Computed values

| Formula | Space group | Case | Method | Remark | Highest zone-center phonon [cm⁻¹] | measured |
|---|---|---|---|---|---|---|
| CTe2 | Pa-3 | at 1.5 GPa | PET-OMat-S+D3(BJ) (machine-learned potential) | without LO-TO splitting | 1071 | - |
| Si9C | R3m | - | DFT-r2SCAN | without LO-TO splitting | 737 | - |
| MgLaAl2 | P4/mmm | - | DFT-PBEsol | without LO-TO splitting | 234 | - |
| LN-type ZnSnO3 | - | +3% uniaxial strain parallel to [1-100] | DFT-PBEsol | without LO-TO splitting | 659 | - |
| Cs3AuO | Pm-3m | - | DFT (LDA) | without LO-TO splitting | 127 | - |
| YFe2P2 | I4/mmm | in the unit cell of YRu2P2 | DFT-r2SCAN | without LO-TO splitting | 345 | - |
| Hg2GeSiAs4 | I-42m | in the unit cell of Cd2GeSiAs4 | DFT-PBEsol | without LO-TO splitting | 363 | - |
| YCu3Al2 | P6/mmm | - | DFT-PBEsol | without LO-TO splitting | 357 | - |
| KMgRhCl6 | P312 | - | DFT-PBEsol | without LO-TO splitting | 340 | - |
| ScAuPb | F-43m | - | DFT (LDA) | without LO-TO splitting | 185 | - |
| RbK2Ag3Sb2 | R-3m | - | DFT-r2SCAN | without LO-TO splitting | 200 | - |
| CaSn2 | P-3m1 | - | DFT-HSE06 | without LO-TO splitting | 167 | - |
| hexagonal WSi2 | P6222 | -0.8% uniaxial strain along [11-20] | DFT-PBEsol | without LO-TO splitting | 422 | WSi2 (I4/mmm): highest zone-centre phonon = 450 cm⁻¹ (film, Raman scattering) |
| ordered Si0.5Ge0.5 | P2_1 | -2% uniaxial strain parallel to [100] | DFT-r2SCAN | without LO-TO splitting | 480 | Si0.5Ge0.5 (diamond-type random alloy, Fd-3m): highest zone-centre phonon = 490 cm⁻¹ (film, 300 K, Raman scattering) |
| CsK2ScP2O8 | P-3m1 | - | DFT-HSE06 | without LO-TO splitting | 1172 | - |
| ScAl2N3 | I-4m2 | - | PET-OMat-S (machine-learned potential) | without LO-TO splitting | 729 | - |
| MgCd2HgTe4 | P-42m | 4 GPa | DFT (LDA) | without LO-TO splitting | 292 | - |
| CaYIr4 | F-43m | - | DFT-HSE06 | without LO-TO splitting | 231 | - |
| ordered Hg0.2Zn0.8Te | R3m | +1.5% uniaxial strain parallel to [1-100] | MACE-MPA-0 (machine-learned potential) | without LO-TO splitting | 177 | - |
| Hg2Zn3S2Te3 | R3m | +1% biaxial strain in the (10-10) plane | PET-OMat-S (machine-learned potential) | without LO-TO splitting | 293 | - |
| GaB3Sb2As2 | Cm | - | DFT-r2SCAN | doubtful: differences from other cells or methods may come from unequal k-meshes, smearings or other settings; without LO-TO splitting | 620 | - |
| NaAg3ZrS4 | P-43m | - | DFT-r2SCAN | without LO-TO splitting | 364 | - |
| SnGe5P6 | Cm | - | r2SCAN+D3(BJ) | without LO-TO splitting | 380 | - |
| NiGe | Pmmn | in the unit cell of NiSi | PET-MAD-S 1.6 (machine-learned potential) | without LO-TO splitting | 342 | - |
| LiYS2 | I41/amd | - | DFT-PBEsol | without LO-TO splitting | 293 | - |
| MgLa2SnO6 | R-3 | under uniaxial strain of +2.4% in the [0001] direction, other dimensions fixed | optPBE-vdW | without LO-TO splitting | 622 | unstrained MgLa2SnO6 (P21/c): highest zone-centre phonon = 668.6 cm⁻¹ (powder, Raman) |
| Ga7P5Sb2 | R3m | in the unit cell of In7P5Sb2 | DFT-PBEsol | without LO-TO splitting | 278 | - |
| Sc2FePd | P4/mmm | - | DFT-HSE06 | without LO-TO splitting | 336 | - |
| zircon-type HfSiO4 | - | +0.5% uniaxial strain parallel to [001] | DFT-HSE06 | without LO-TO splitting | 1025 | unstrained HfSiO4 (I41/amd): highest zone-centre phonon = 1018 cm⁻¹ (Raman spectroscopy) |
| CS14 | R-3m | - | rVV10 | without LO-TO splitting | 1484 | - |
| FeOCl-type HfNCl | - | - | rev-vdW-DF2 | without LO-TO splitting | 680 | HfNCl (R-3m): highest zone-centre phonon = 633 cm⁻¹ (Raman spectroscopy) |
| BaMgB2O5 | C2 | +1% biaxial strain in (100), no Poisson relaxation | DFT-HSE06 | without LO-TO splitting | 1388 | - |